{"compound": "tetragonal CsK2OsO4", "space_group": "I-4m2", "method": "r2SCAN", "CBM effective mass [m_0]": 12.00}
{"compound": "Tb2O2S", "space_group": "P-3m1", "method": "r2SCAN", "remark": "4f levels left out", "theoretical bandgap energy [eV]": 3.34}
{"compound": "tetragonal IrZn3", "space_group": "I4/mmm", "system": "193Ir Mössbauer spectrum", "method": "r2SCAN", "Ir isomer shift relative to Ir metal [mm/s]": -0.79}
{"compound": "Tl4S3", "space_group": "P21/c", "measured": "volume = 27.92 Å³/atom (diffraction)", "method": "r2SCAN+rVV10", "average volume per atom [Å³ per atom]": 27.7}
{"compound": "monoclinic BaFe(AsO4)2", "space_group": "C2/m", "method": "r2SCAN+U", "n(Ba 5p) per atom summed over filled states": 5.9, "band center ε_5p − E_VBM of occupied Ba states [eV]": -10.04, "n(Fe 3d) per atom summed over filled states": 5.6, "band center ε_3d − E_VBM of occupied Fe states [eV]": -5.62, "n(As 4s) per atom summed over filled states": 0.5, "band center ε_4s − E_VBM of occupied As states [eV]": -8.37}
{"compound": "PbPdO2", "space_group": "Imma", "method": "r2SCAN", "R at λ = 450 nm [%]": 35, "R at λ = 550 nm [%]": 34, "R at λ = 633 nm [%]": 33, "R at λ = 650 nm [%]": 32}
{"compound": "orthorhombic La2Pt4Ga5", "space_group": "Fmmm", "method": "r2SCAN", "imaginary part of the interband dielectric function at 0.5 eV": 72, "imaginary part of the interband dielectric function at 0.75 eV": 46, "imaginary part of the interband dielectric function at 1 eV": 34, "imaginary part of the interband dielectric function at 1.25 eV": 20, "imaginary part of the interband dielectric function at 1.5 eV": 19, "imaginary part of the interband dielectric function at 2 eV": 17}
{"compound": "triclinic MgCr2F12", "space_group": "P-1", "method": "r2SCAN+U+rVV10 shifted to the HSE06 gap", "theoretical absorption onset energy minus bandgap [eV]": 0.08, "direct absorption onset at α = 10 μm⁻¹ [eV]": 4.35, "absorption coefficient at 589 nm from direct transitions [per μm]": 0.00, "limiting efficiency of a 0.5-micrometre-thick solar cell based on the direct absorption spectrum [%]": 6.0}
{"compound": "tetragonal Sc3CoZn2", "space_group": "P4/mmm", "method": "r2SCAN", "magnetic moment [μB/atom]": 0.07}
{"compound": "alpha-Ca(BH4)2", "space_group": "Fddd", "measured": "Ca(BH4)2 (phase not stated): density = 1.069 g/cm³", "method": "r2SCAN", "density [g/cc]": 1.11}
{"compound": "monoclinic NaNd2OsO6", "space_group": "P21/c", "method": "r2SCAN", "C46 [GPa]": -0.5}
{"compound": "tetragonal La8Ge5Te", "space_group": "I-4", "method": "r2SCAN", "C16 [GPa]": 3.8}